{"compound": "cubic CdS", "space_group": "#216", "method": "DFT-PBE", "cell parameter a [Å]": 5.916, "crystal density [g/cm^3]": 4.635, "mean nearest-neighbour distance [Å]": 2.562, "smallest first-neighbour distance of cadmium [Å]": 2.562, "maximum distance from Cd to its first-shell neighbors [Å]": 2.562, "experiment": "a = 5.818 Å, density = 4.82 g/cm³ (cubic)"}